rhombohedral selenium (Se) (R-3)
functional: r²SCAN+D3
magnetization M: 0.00 μB/atom

trigonal ScMgAl2B2C2 (P3m1)
functional: r2SCAN
enthalpy of formation: -0.36 eV per atom

Mg4TiSiO8 (Pmn21)
functional: r²SCANh
magnetization M: 0.00 μB/atom

Ni5Sb2 (C2/m)
functional: PBE
volume: 13.7 Å^3/atom
observed: Ni5Sb2 (C2): volume = 13.62 Å³/atom (diffraction)